First-principles data

DFT (PBEsol) gives monoclinic Y2PdSi [P21/m] a cell volume per atom of 21.9 Å3/atom.

hybrid DFT (HSE06) gives monoclinic SiGeS4 [C2] a cell volume per atom of 23.4 Å3/atom.

MS-B86bl gives D022-MgAl3 [I4/mmm] a cell volume per atom of 17.9 Å3/atom.

DFT (PBEsol) gives rhombohedral cadmium metastannate [R-3c] a cell volume per atom of 12.4 Å3/atom.

DFT (r2SCAN) predicts that Sc4BiSe3 [Pmmm] has a cell volume per atom of 22.2 Å3/atom.

DFT (PBEsol) predicts that tetragonal LuCo2Ga2 [I4/mmm] has a cell volume per atom of 15.3 Å3/atom.

DFT (PBEsol) gives cubic CrRu [Pm-3m] a cell volume per atom of 12.7 Å3/atom.

Measurements on unstrained La3InN (Pm-3m) find a volume of 26.96 Å³/atom (diffraction). DFT (PBEsol) predicts that inverse perovskite La3InN (+3% equibiaxial strain in (001)) has a cell volume per atom of 27.2 Å3/atom.

r²SCAN+SOC predicts that trigonal Ca2TeF2 [P-3m1] (-1.5% equibiaxial strain in (11-20)) has a cell volume per atom of 20.5 Å3/atom.

hybrid DFT (HSE06) predicts that FeRhO4 [I41md] has a cell volume per atom of 9.4 Å3/atom.

As measured, VAu2 (Cmcm) has a volume of 15.93 Å³/atom (diffraction). MACE-MPA-0 (machine-learned potential) gives VAu2 [P6/mmm] (remark: not the ground state) a cell volume per atom of 16.8 Å3/atom.

HISS gives Pt10PbGe [Pmmm] a cell volume per atom of 15.6 Å3/atom.

DFT (r2SCAN) gives hexagonal Ni5Cu [P-6m2] (+1.5% equibiaxial strain in (0001)) a cell volume per atom of 10.9 Å3/atom.

DFT (PBEsol) predicts that monoclinic Be2ZnSe3 [Cc] has a cell volume per atom of 18.6 Å3/atom.

DFT (PBEsol) gives orthorhombic Ga4AlB3N8 [Pmm2] a cell volume per atom of 9.0 Å3/atom.

SCAN+rVV10 predicts that rhombohedral TaNbS4 [R3m] has a cell volume per atom of 19.2 Å3/atom.